Simulation summary

- RbSb (rubidium antimonide) (P212121), r2SCAN+rVV10 optimized structure: G0W0 and the Wannier-Mott model, for the lowest exciton, which may be dark or indirect (remark: with the binding by the Wannier–Mott model) calculated opt. band gap 1.34 eV; vs expt.: band gap = 0.88 eV
- orthorhombic lanthanum gallium oxide: vdW-DF3-opt2 average volume per atom 11.9 A^3/atom; vs expt.: volume = 11.78 Å³/atom (diffraction)